MnAlF5 (Cmcm): theory against experiment

Volume. Calculations give 12.57 Å³/atom with GGA-PBE, 12.62 Å³/atom with PBE+U, 12.21 Å³/atom with HSE, 11.94 Å³/atom with r2SCAN+U+rVV10, 12.08 Å³/atom with r2SCAN+U, 12.03 Å³/atom with r²SCAN and 11.9 Å³/atom with r2SCAN+rVV10. In the lab it is 12.03 Å³/atom (diffraction).